First-principles data

At the rev-vdW-DF2 level, alpha-molybdenum trioxide (space group Pnma) (under +1.8% shear between [010] and [100]) shows a direction-averaged hole mass mh (harmonic mean) of 1.661 m₀, a strain energy Es of 0.511 meV per atom and a shear stress τ of 0.696 GPa. According to PW91, InN (space group F-43m) has a bulk elastic modulus of 124 GPa. Measurements on InN (wurtzite, P63mc) find a bulk modulus of 125 GPa (X-ray diffraction). At the PBEsol+D3(BJ) level, MgHgS2 (space group P-4m2) (remark: without LO-TO splitting) shows a top zone-centre optical mode of 368 cm^-1. According to PET-OMat-S (machine-learned potential), orthorhombic nickel germanide (-0.75% [100] uniaxial strain) has a mean atomic volume of 14 Å^3/atom. When unstrained NiGe (Pnma) is measured, the volume is 13.40 Å³/atom (diffraction). At the GGA-PBE level, B6NP3Sb2 (space group P3m1) shows a heat of formation of 0.2 eV per atom. According to r2SCAN0, KNaI2 (space group R-3m) (-3% biaxial strain in the (0001) plane) has a computed bandgap energy of 5.9 eV. According to GW (G0W0@PBE), wurtzite zinc selenide (space group P63mc) has a computed bandgap energy of 2.3 eV. In experiments on ZnSe (P63mc), the band gap is 2.8 eV (wurtzite, 300 K, direct). At the PBE0@PBE level, GaAlN2 (space group Pmn21) (+1.5% biaxial strain in the (100) plane) shows a computed minimum direct energy gap of 4.630 eV. According to r²SCAN, silver tetrafluoroborate (space group Cmcm) has a conduction-band effective mass of 0.64 m₀. At the GGA-PBE level, cubic zirconium oxysulfide (-0.75% [111] uniaxial strain) shows a mean atomic volume of 16 Å^3/atom. Experimentally, unstrained ZrOS (P213) has a volume of 15.40 Å³/atom (diffraction). At the r2SCANh level, Zn2STe (space group P3m1) (P3m1 order with 12% unlike pairs) shows a computed bandgap energy of 1.2 eV. When ZnS0.5Te0.5 (alloy) is measured, the band gap is 2.36 eV. According to PET-OMAD-S+D3(BJ) (machine-learned potential), Mg2SnSiN4 (space group I-4) has a heat of formation of -0.9 eV per atom.